hexagonal boron nitride by r2SCAN+D4 => calculated band-gap energy 4.2 eV; vs lab value: band gap = 6.4 eV (hexagonal, approximate)
spinel MgSc2Se4 in Fd-3m by DD-r2SCANH with spin-orbit coupling => calculated band-gap energy 2.3 eV; vs lab value: optical gap = 2.3 eV (a weak edge, below a stronger one near 2.8 eV, at 295 K, from a Tauc plot of absorption, on a powder)
Li2Mg4O5 in P-3m1, no. 164 by HSE06 => calculated band-gap energy 6.6 eV
TlLaSe2 in P6_3/mmc, no. 194 by HSE06 => calculated band-gap energy 2.2 eV
orthorhombic lead(II) oxide by DD-r2SCANH with spin-orbit coupling => calculated band-gap energy 3.3 eV; vs lab value: band gap = 2.7 eV (orthorhombic, indirect)
RbAlTe2 in I-4m2, no. 119 by r2SCAN+rVV10 => calculated band-gap energy 1.6 eV
orthorhombic stannous fluoride by HSE06 => calculated band-gap energy 4.3 eV
InSeBr in Pmmn by HSE06 => calculated band-gap energy 1.8 eV
potassium tricyanomethanide in R32, no. 155 by HSE06+D3 => calculated band-gap energy 5.1 eV
CsCl-type CsF in Pm-3m by r2SCAN => calculated band-gap energy 6.8 eV; vs lab value: CsF (Fm-3m): band gap = 9.9 eV
potassium cyanate in Ima2, no. 46 by GW (G0W0 from r2SCAN) => calculated band-gap energy 8.4 eV
NbS2I2 in P-1, no. 2 by HSE06 => calculated band-gap energy 2.2 eV